1. LaSbAl2O6 in R3: PBEsol theoretical band gap 2.9 eV
2. Ag2TaNbO6 in C2: PBEsol theoretical band gap 1.5 eV
3. CdMnSe2 in Cm: r2SCAN theoretical band gap 1.5 eV
4. HgZnS2 in P63mc, under uniaxial strain of +1.5% in the [1-100] direction: PBE theoretical band gap 0.3 eV
5. Sc2GeHfO7 in Cm, -1% equibiaxial strain in (001): PBE theoretical band gap 4.3 eV
6. Y2InGa3N6 in P31m, (0001) in-plane biaxial strain of -3%, no out-of-plane cell relaxation: PBEsol theoretical band gap 1.1 eV
7. WMoSe4 in Pmmn, under uniaxial strain of -4.5% in the [001] direction: PBE0 theoretical band gap 2.0 eV [measured: Mo0.5W0.5Se2 (monolayer, P63/mmc): optical gap = 1.57 eV (monolayer, 300 K, photoluminescence)]
8. KSnAs in P63mc: PBEsol theoretical band gap 0.4 eV [measured: optical gap = 0.65 eV (from a Tauc plot for an indirect gap, at an unstated temperature, by diffuse reflectance)]
9. hexagonal InGaO3, under uniaxial strain of +0.5% in the [0001] direction: HSE06@PBE theoretical band gap 3.1 eV [measured: unstrained InGaO3 (β-Ga2O3 type, C2/m): band gap = 3.3 eV (approximate)]
10. GeBi2Sb2Te7 in P-3m1: vdW-DF-cx theoretical band gap 0.3 eV
11. SbB7P8 in Pmm2: GFN1-xTB (tight binding) theoretical band gap 0.0 eV
12. VP2 in C2/m, lattice fixed to that of WP2: PBEsol theoretical band gap 0.0 eV
13. C in Fd-3m: GW (G0W0@PBE) theoretical band gap 5.5 eV [measured: band gap = 5.47 eV (diamond, 300 K)]
14. Zr2GeSiO8 in I-4, +3% equibiaxial strain in (110): GW (G0W0@PBE) theoretical band gap 5.5 eV
15. MgZnO2 in P4/mmm: PBE0@PBE theoretical band gap 4.5 eV [measured: Mg0.5Zn0.5O (alloy): band gap = 4.5 eV (film)]
16. MgCd2ZnO4 in P3m1: HSE06@PBE theoretical band gap 1.8 eV